## InGaAlP3 (indium gallium aluminum phosphide) (P3m1, no. 156), neutral vacancy on the phosphorus sublattice (next to 1 Al and 3 Ga), 24-atom cell
PBEsol results
mean outward shift of the defect site's first shell of neighbours: -0.120 Å
largest shift of a host atom: 0.361 Å

## wurtzite AlN (P63mc), (10-10) surface, 10.8 Å film
PBEsol results
ionization potential: 5.73 eV
measured: AlN (P63mc): ionisation energy = 9.5 eV (air-exposed epitaxial film, unchanged after sputter and anneal, synchrotron ARUPS)

## Ta2O5 (tantalum(V) oxide) (Cmmm, no. 65), (110) slab, 7.4 Å film
optB88-vdW results
ionization potential: 6.61 eV

## Ca2TiMn2O8 (calcium titanium manganese oxide) (C2/m, no. 12)
r²SCAN results
remark: doubtful: it includes the strain energy of another functional's geometry
energy of mixing from Ca2Mn3O8 and Ca2Ti3O8 in the C2/m structure: 21.61 meV/atom

## MnCo3O4 (manganese cobalt oxide) (C2/m, no. 12), nitrogen at the oxygen position (4-fold site), 1 in 12
r²SCAN results
density of states within about 0.4 eV of the Fermi level: 0.501 states/eV per atom
spin polarisation near the Fermi level: -39.38 %
net spin moment of the cell: 35.7 μB
largest spin moment on one atom: 3.775 μB

## Rb4GaVF12 (rubidium gallium vanadium fluoride) (P-3m1, no. 164), neutral vanadium self-interstitial, 36-atom cell, from the pure elements
PBEsol results
formation energy: -2.13 eV

## MnNiO2 (manganese nickel oxide) (P4/mmm, no. 123)
rigid-ion Morse (force field) results
remark: not the ground state
volume: 10.0 Å³ per atom

## CdZnSn2O6 (cadmium zinc tin oxide) (R3, no. 146), indium at the tin position (site 1 of 2), 1 in 8
PBE results
net spin moment of the cell: 0.998 μB
largest spin moment on one atom: 0.073 μB

## InBiSb2Te6, two-dimensional structure
PBE results
remark: doubtful
electron affinity: 4.74 eV

## Mg2Cd2HgTeSe4 (100) surface (C2, no. 5), 9.7 Å film
optB88-vdW results
remark: doubtful: it includes the strain energy of another functional's geometry
surface energy: 0.72 J/m²

## Sn2SSe (Amm2), sheet, 1 layer
rev-vdW-DF2 results
remark: doubtful
electron affinity: 3.46 eV

## LaCo2Ge2 (lanthanum cobalt germanide) (I4/mmm, no. 139), (101) slab, 3.8 Å film
MACE-MPA-0 (machine-learned potential) results
surface energy: 1.35 J/m²

## HfGeO4 (Cmmm)
HSEsol results
calculated widest gap near the Fermi level: 3.061 eV
calculated gap between filled and empty levels: 3.061 eV

## Li2AgPd (Fm-3m), (110) surface, 4.2 Å film
LDA results
work function: 3.73 eV

## Cd3SeTe2 (010) surface (Imm2, no. 44), 6.9 Å film
PBE results
ionization potential: 5.43 eV

## massicot (lead monoxide), two-dimensional structure, 2 layers
revPBE+D3(BJ) results
electron affinity: 2.33 eV

## MgFeClI3, two-dimensional structure
LAK results
remark: doubtful
ionization potential: 5.37 eV

## GeSb2Se4 (R3m, no. 160), bismuth at the selenium position (next to 3 Ge), 1 in 16
LDA results
substitution energy: 0.93 eV

## ZnCdGaAl3O8 (R3m, no. 160), neutral zinc-on-aluminum antisite, 28-atom cell, from the pure elements
PBEsol results
formation energy: 5.74 eV

## LaThRu6B4 (lanthanum thorium ruthenium boride) (P6/mmm, no. 191)
PET-MAD-S 1.6 (machine-learned potential) results
shear modulus (Hill average): 111.3 GPa
Young's modulus (Hill average): 283.3 GPa
elastic constant C11: 372.8 GPa
elastic constant C12: 169.7 GPa
elastic constant C13: 90.81 GPa
elastic constant C33: 424.0 GPa

## Sb2Se3 (antimony(III) selenide) (Pnma, no. 62), two-dimensional structure, 4 layers
r²SCAN+rVV10 results
ionization potential: 5.17 eV
measured: Sb2Se3 (orthorhombic, Pbnm setting, Pnma): ionisation energy = 5.13 eV ((100) face, XPS valence band edge and secondary electron cut-off)

## ZrTiO4 (zirconium titanate) (I-4m2, no. 119), (100) slab, 7.8 Å film
HSE06 results
calculated band gap: 4.49 eV
measured: bulk ZrTiO4 (alloy, Pbcn): band gap = 3.65 eV (diffuse reflectance at room temperature)

## Ti3CN2 (P21/m)
MACE-MPA-0 (machine-learned potential) results
shear modulus (Hill average): 196.5 GPa
Young's modulus (Hill average): 476.4 GPa
Poisson's ratio (Hill average): 0.212
longitudinal speed of sound in a polycrystal: 10.14 km/s
transverse speed of sound in a polycrystal: 6.127 km/s
elastic Debye temperature: 945.2 K

## ZrNiSi2 (zirconium nickel silicide) (Pmn2_1, no. 31)
PBEsol results
density of states within about 0.2 eV of the Fermi level: 0.293 states/eV per atom